Calculations on HfZrRuCo in F$\bar{4}$3m, no. 216 with optB88-vdW yield a magnetization M of 0.2 μB/atom.

Calculations on Cu$_2$SiSe$_3$ in Cc, no. 9 with DFT-HSE06 yield a computed direct band gap of 1.420 eV and a hole effective mass (harmonic mean over directions) of 0.330 m_e.

With DFT-r2SCAN, we obtain for Ba2NiAl in R3m (on the lattice of Ba2IrAl) an electronic DOS in a window of about ±0.2 eV centered on the Fermi energy of 1.105 states/eV per atom, an average electron speed at the Fermi level of 2.732 10⁵ m/s, a single-crystal elastic constant C11 of 16.49 GPa, a single-crystal elastic constant C12 of 20.72 GPa, a single-crystal elastic constant C13 of 5.53 GPa and a single-crystal elastic constant C33 of 25.15 GPa.

Calculations on C$_9$H$_7$Sb$_3$ in P$\bar{1}$, no. 2 with r2SCAN+D3(BJ) yield an electronic DOS in a window of about ±0.4 eV centered on the Fermi energy of 0.068 states/eV per atom.

Calculations on FeRh$_4$ZnSn$_2$ in P4/mmm, no. 123 with DFT-PBEsol (remark: not the ground state) yield a single-crystal elastic constant C44 of 92.31 GPa, a ν (Hill average) of 0.345, a v$_L$ (polycrystal) of 5.170 km/s, a v$_t$ (polycrystal) of 2.518 km/s and a Debye temperature from elastic wave velocities of 343.6 K.

With PET-OMat-S (machine-learned potential), we obtain for Pd$_5$Ni$_2$Sb in I4/mmm, no. 139 a modulus of rigidity (Hill average) of 42.22 GPa, a Young's modulus (Voigt–Reuss–Hill average) of 116.3 GPa, a single-crystal elastic constant C11 of 212.4 GPa, a single-crystal elastic constant C12 of 121.3 GPa, a single-crystal elastic constant C13 of 144.6 GPa and a single-crystal elastic constant C33 of 174.2 GPa.

Calculations on Ir$_3$NiGa$_2$ in P$\bar{3}$m1, no. 164 with BEEF-vdW yield a mean atomic volume of 14 Å³ per atom.

Calculations on SrN$_6$ in P2$_1$/m, no. 11 (+0.5% axial strain in the [100] direction) with DFT-r2SCAN yield a mean atomic volume of 14 Å³ per atom.

Calculations on Cs$_5$AuCl$_4$ in C2/m, no. 12 with DFT-HSE06 yield a computed electronic band gap of 4.1 eV.

As measured, MgTiO3 (R-3) has a bulk modulus of 161 GPa (single crystal, high-pressure single-crystal X-ray diffraction). With DFT-PBEsol, we obtain for LiNbO3-type magnesium titanium trioxide a compression modulus of 171 GPa.

Calculations on Ta$_3$WB$_3$ in R3m, no. 160 with MACE-MPA-0 (machine-learned potential) yield a lowest Γ-point phonon frequency excluding acoustic modes (imaginary reported as negative) of 65.88 cm^-1.

With vdW-DF2, we obtain for CaFeIrGe2 in I-4m2 an electronic DOS in a window of about ±0.2 eV centered on the Fermi energy of 0.805 states/eV per atom, a spin polarisation in the vicinity of the Fermi level of -54.14 % and a maximum atom-resolved spin moment of 1.654 Bohr magnetons.

With r2SCAN0, we obtain for C$_{10}$H$_{12}$N$_2$O$_8$Te$_2$ in P$\bar{1}$, no. 2 a computed direct band gap of 5.425 eV.

Calculations on AsAlNSb in P3m1, no. 156 (lattice parameters set to InAlNSb values) with DFT-HSE06 yield an electronic DOS in a window of about ±0.2 eV centered on the Fermi energy of 0.240 states/eV per atom.

With HSEsol, we obtain for LiCd$_2$GaS$_4$ in I$\bar{4}$, no. 82 a computed direct band gap of 2.880 eV.

Experiment gives C7F5N (Cmce) a volume of 12.91 Å³/atom (180 K, diffraction). Calculations on C$_7$F$_5$N in Pc, no. 7 with r2SCAN+D3(BJ) yield a mean atomic volume of 13 Å³ per atom.